{"compound": "distrontium silicide (Sr₂Si)", "space_group": "Pnma", "method": "PBEsol", "calculated E_gap [eV]": 0.26}
{"compound": "NiAl", "system": "(11-20) film, about 8 Å thick ({110} on the underlying cubic axes), with Ga for the outermost Al", "method": "rev-vdW-DF2", "calculated E_gap [eV]": 0.00}
{"compound": "ordered W₀.₅Mo₀.₅Se₂", "space_group": "Pmmn", "system": "sheet, 1 layer thick", "method": "HSE06", "calculated E_gap [eV]": 2.06, "experiment": "W0.5Mo0.5Se2 (monolayer, P63/mmc): optical gap = 1.63 eV (monolayer, 12 K, photoluminescence)"}
{"compound": "sodium bismuth disulfide (NaBiS₂)", "space_group": "R-3m", "system": "(11-20) face, film thickness 8.1 Å", "method": "HSE06", "calculated E_gap [eV]": 2.54, "experiment": "NaBiS2 (alloy, Fm-3m): band gap = 1.4 eV (nanostructure, optical absorption)"}
{"compound": "Cu3Au-type MnPt₃", "method": "PW91", "calculated E_gap [eV]": 0.00}
{"compound": "dilithium metasilicate (Li₂SiO₃)", "space_group": "Cmc2₁", "method": "r2SCAN", "calculated E_gap [eV]": 6.11}
{"compound": "ordered Hf₀.₅Ti₀.₅N", "space_group": "Pmmn", "system": "(001) face, film thickness 10.5 Å", "method": "LDA", "calculated E_gap [eV]": 0.00}
{"compound": "BaPbSO₆", "space_group": "F-43m", "method": "PBE", "calculated E_gap [eV]": 0.00}
{"compound": "stishovite (silicon(IV) oxide)", "method": "HSE06@PBE", "calculated E_gap [eV]": 7.15, "experiment": "optical gap = 8.75 eV (single crystal, 290 K, optical absorption threshold)"}
{"compound": "InGaSb2", "space_group": "P3m1", "system": "(11-20) surface, 4.5 Å film", "method": "PBE", "calculated E_gap [eV]": 1.34, "experiment": "bulk Ga0.5In0.5Sb (alloy, F-43m): band gap = 0.43 eV"}
{"compound": "Ag-Cd compound AgCd", "space_group": "P-6m2", "system": "(11-20) face, film thickness 10.5 Å", "method": "PBE", "calculated E_gap [eV]": 0.00, "experiment": "bulk AgCd (Pm-3m): band gap = 0 eV (metallic, no gap)"}
{"compound": "zirconium(IV) oxide (ZrO₂)", "space_group": "P4₂/nmc", "system": "(100) face, film thickness 3.6 Å", "method": "PBE", "calculated E_gap [eV]": 3.56, "experiment": "bulk ZrO2 (tetragonal, P42/nmc): band gap = 5.8 eV"}
{"compound": "indium gallium arsenide (In₂GaAs₃)", "system": "(11-20) film, ~11 Å thick ({110} of the parent cubic lattice), outermost As replaced by N", "method": "HSE06@PBE", "calculated E_gap [eV]": 0.35}
{"compound": "Al", "space_group": "Fm-3m", "system": "(111) surface, 9.3 Å film", "method": "PBEsol", "calculated E_gap [eV]": 0.00, "experiment": "bulk Al (Fm-3m): band gap = 0 eV (a metal, no gap)"}
{"compound": "Al3PSb2", "space_group": "Imm2", "system": "(100) surface, 10.5 Å film", "method": "HSE06@PBE", "calculated E_gap [eV]": 1.24}
{"compound": "Ga2TeSe", "space_group": "P3m1", "method": "HSE06@PBE", "calculated E_gap [eV]": 0.93, "experiment": "GaTe0.5Se0.5 (alloy, monoclinic, C2/m): band gap = 1.8 eV (nanostructure, photoluminescence)"}
{"compound": "cesium palladium platinum selenide (Cs₂Pd₂PtSe₄)", "space_group": "Fmmm", "method": "HSE06@PBE", "calculated E_gap [eV]": 1.82}
{"compound": "CaZn2P2", "space_group": "P-3m1", "system": "(11-20) surface, 8.0 Å film", "method": "HSE06", "calculated E_gap [eV]": 2.01}
{"compound": "cadmium manganese chloride (CdMnCl₄)", "space_group": "C2/m", "method": "HSE06", "calculated E_gap [eV]": 4.34}
{"compound": "ordered Sn₀.₅Si₀.₅O₂", "space_group": "P-42₁m", "system": "(100) face, film thickness 6.8 Å", "method": "PBE", "calculated E_gap [eV]": 1.97}
{"compound": "Sr2NF", "system": "(11-20) film, about 8 Å thick ({110} on the underlying cubic axes), with Br for the outermost F", "method": "LDA", "calculated E_gap [eV]": 0.72}
{"compound": "ZnTe", "space_group": "F-43m", "system": "(110) surface, 6.6 Å film", "method": "PBE", "calculated E_gap [eV]": 1.68, "experiment": "bulk ZnTe (F-43m): band gap = 2.28 eV (298 K)"}
{"compound": "Si₄GeC₃", "space_group": "P-43m", "method": "PBEsol", "calculated E_gap [eV]": 0.00}
{"compound": "zinc-blende Si₀.₅Ge₀.₅", "space_group": "F-43m", "method": "HSEsol", "calculated E_gap [eV]": 1.09, "experiment": "Si0.5Ge0.5 (alloy, amorphous): optical gap = 1.45 eV (film, hydrogenated a-Si,Ge:H, about 50 at.% Ge, glow discharge, Tauc plot)"}
{"compound": "ordered SnS₁.₅Se₀.₅", "space_group": "R-3m", "method": "B3LYP", "calculated E_gap [eV]": 1.81}
{"compound": "B1 sodium iodide", "method": "PBE", "calculated E_gap [eV]": 3.73, "experiment": "band gap = 5.89 eV"}
{"compound": "brookite titanium(IV) oxide", "space_group": "Pbca", "system": "(010) face, film thickness 9.3 Å", "method": "HSE06", "calculated E_gap [eV]": 4.13, "experiment": "bulk TiO2 (brookite, Pbca): band gap = 3.2 eV (approximate)"}
{"compound": "VCoSi", "space_group": "F-43m", "system": "(110) surface, 11.5 Å film", "method": "LDA", "calculated E_gap [eV]": 0.00}
{"compound": "ordered Mg₀.₇₅Zn₀.₂₅O", "space_group": "P4/mmm", "system": "(110) face, film thickness 4.3 Å", "method": "HSE06", "calculated E_gap [eV]": 3.75}
{"compound": "caesium hexafluorobismuthate (CsBiF₆)", "space_group": "R-3", "system": "(11-20) face, film thickness 12.0 Å", "method": "HSE06@PBE", "calculated E_gap [eV]": 5.37}
{"compound": "Lu2VAsO8", "space_group": "I-4m2", "method": "PBEsol", "remark": "doubtful", "calculated E_gap [eV]": 3.46}
{"compound": "quartz-type germanium(IV) oxide", "system": "(0001) face, film thickness 9.5 Å", "method": "HSE06@PBE", "calculated E_gap [eV]": 5.19, "experiment": "bulk GeO2 (hexagonal, quartz type, P3121): band gap = 6.6 eV"}